DFT results

According to DD-RSH-CAM with spin-orbit coupling, zirconium sulfate (Zr(SO4)2) (space group No. 62) has a calculated band gap of 7.60 eV. According to HSE06, silicon monoselenide (SiSe) (space group No. 14) has a calculated band gap of 1.03 eV. When SiC (F-43m) is measured, the band gap is 2.2 eV (β (cubic, diamond-type)). At the HSE06 level, 3C-silicon carbide (space group No. 216) shows a calculated band gap of 2.23 eV. In the lab, Cu3NbSe4 (P-43m) shows a band gap of 2.14 eV (powder, optical absorption). At the HSE06 level, sulvanite copper niobium selenide (space group No. 215) shows a calculated band gap of 2.26 eV. At the HSE06 level, In3GaO6 (space group No. 148) shows a calculated band gap of 3.00 eV. Measurements on CaTiO3 (Pnma) find a band gap of 3.5 eV (perovskite, approximate). According to an optimally tuned hybrid, orthorhombic CaTiO3 (space group Pnma) has a calculated band gap of 4.28 eV. According to DD-r2SCANH, X2-Sc2SiO5 (space group C2/c) has a calculated band gap of 7.81 eV. According to HSE06, KAlSb4 (space group No. 62) has a calculated band gap of 0.76 eV. Measurements on SrTiO3 (Pm-3m) find a band gap of 3.2 eV (cubic perovskite). According to r²SCAN, cubic strontium titanate has a calculated band gap of 2.26 eV. At the r2SCANh level, Ag4HgGe2S7 (space group No. 9) shows a calculated band gap of 1.58 eV. Experimentally, Al4SiC4 (P63mc) has a band gap of 2.5 eV (hexagonal wurtzite-type Al4SiC4, phase modulated spectroscopic ellipsometry). At the r²SCAN level, alpha-Al4SiC4 shows a calculated band gap of 1.47 eV. According to DD-r2SCANH with spin-orbit coupling, Ta2AsS10 (space group No. 18) has a calculated band gap of 2.00 eV. Experiment gives InTe (tetragonal TlSe-type, I4/mcm) a band gap of 0.4 eV (77 K, scanning tunnelling spectroscopy). According to DD-RSH-CAM with spin-orbit coupling, indium monotelluride (InTe) (space group No. 160) has a calculated band gap of 0.90 eV. As measured, Ag2PbGeS4 (Ama2) has a band gap of 1.68 eV (orthorhombic). At the r²SCAN level, Ag2PbGeS4 (space group No. 40) shows a calculated band gap of 1.72 eV. At the HSE06+D3 level, LiSnI3 (space group No. 36) shows a calculated band gap of 2.44 eV. At the HSE06 level, Cd2Ge2AsP3 (space group No. 5) shows a calculated band gap of 1.43 eV. At the HSE06 level, La(CN2)Br (space group No. 11) shows a calculated band gap of 4.54 eV. At the HSE06 level, ZrSnO4 (space group No. 13) shows a calculated band gap of 5.24 eV. According to r²SCAN, GeSiS4 (space group No. 82) has a calculated band gap of 2.79 eV. According to r²SCAN, CaY2BeO5 (space group No. 33) has a calculated band gap of 4.68 eV. At the r²SCAN level, tetragonal triiron boride (space group No. 82) shows a calculated band gap of 0.00 eV. At the r²SCAN level, Ca2Rh3Ga (space group No. 166) shows a calculated band gap of 0.00 eV. According to r2SCANh, ZnAlAsS (space group Pca21) has a calculated band gap of 3.15 eV. At the TASK level, AgZnGaS3 (space group Cm) shows a calculated band gap of 2.11 eV. According to r²SCAN, BaGdCl5 (space group No. 15) has a calculated band gap of 3.33 eV. At the HSE06 level, Li2Ta4O11 (space group R-3c) shows a calculated band gap of 5.04 eV. According to HSE06, calcite-type cadmium carbonate has a calculated band gap of 4.83 eV. At the r²SCAN level, TcCuAl2 (space group No. 123) shows a calculated band gap of 0.00 eV. According to r²SCAN, ZrNbC2 (space group R-3m) has a calculated band gap of 0.00 eV. At the r²SCAN level, K3BiO4 (space group No. 2) shows a calculated band gap of 1.84 eV. According to HSE06, Ga4SnSb2Te (space group No. 121) has a calculated band gap of 0.79 eV. At the DD-RSH-CAM with spin-orbit coupling level, BaBS3 (space group No. 14) shows a calculated band gap of 4.72 eV.